Simulation summary

Sr2PdAl [R3m] by r²SCAN => density of states within about 0.2 eV of the Fermi level 0.788 states/eV per atom, mean Fermi velocity 4.272 10⁵ m/s, Drude plasma energy (mean over directions) 3.972 eV, Drude plasma energy (in the basal plane) 4.371 eV, Drude plasma energy (along c) 3.021 eV, resistivity times mean free path, ρλ (mean over directions) 17.67 10⁻¹⁶ Ω m²
K2MgH3F [Immm] by GGA-PBEsol => static dielectric constant 7.6
ordered IrAsTe0.25Se0.75 [R3] by r²SCAN => mean electronic relative permittivity 15.83, long-wavelength refractive index (mean over directions) 3.978
ordered In0.6Ga0.4As [R3m], (0001) plane strained biaxially by +1.5% by HSE => calculated smallest direct gap 0.366 eV
Cu2CdSiS3Se [Cm] by r²SCAN => volume 19.9 Å³ per atom
Al2GaBAs4 [Pmm2] by HSE => calculated smallest direct gap 1.507 eV
W7Ta [P4/mmm] by GFN1-xTB (tight binding) => volume 16.6 Å³ per atom
Hg4Mg2Se5S [Cm] by HSE => volume 27.7 Å³ per atom
Cs2RbTlCl4 [I4/mmm], +2% uniaxial strain along [001] by HSE (remark: without LO-TO splitting) => highest zone-center phonon frequency 126 cm⁻¹
Mo2NbTiO6 [R3] by CHGNet 0.3.0 (machine-learned potential) (remark: doubtful: it relaxed to a cell whose proportions differ from the given one's by over 8%) => elastic constant C44 47.02 GPa, Poisson's ratio (Hill average) 0.395, longitudinal speed of sound in a polycrystal 5.641 km/s, transverse speed of sound in a polycrystal 2.352 km/s, elastic Debye temperature 346.7 K
Ge2SO3 [P21] by SevenNet-0 (machine-learned potential) => formation energy -1.26 eV per atom
ordered Mg0.5Zn0.5O [Pmn21], (001) plane strained biaxially by -0.8% by DD-r²SCANH => calculated band gap 4.72 eV [experimental value: Mg0.5Zn0.5O (alloy, P63mc): band gap 4.5 eV (film)]
distrontium germanide (Sr2Ge) [Fm-3m] by GGA-PBEsol => volume 36.3 Å³ per atom [experimental value: Sr2Ge (Pnma): volume 33.67 Å³/atom (diffraction)]
InCu4Y [F-43m] by rMS-RPBEl => formation energy -0.31 eV per atom
Sc2SbAsO6 [R3m], (10-10) plane strained biaxially by -0.8% by DSH => calculated band gap 6.19 eV
TiPt2S3Se3 [Cm] by HISS+SOC => calculated band gap 1.38 eV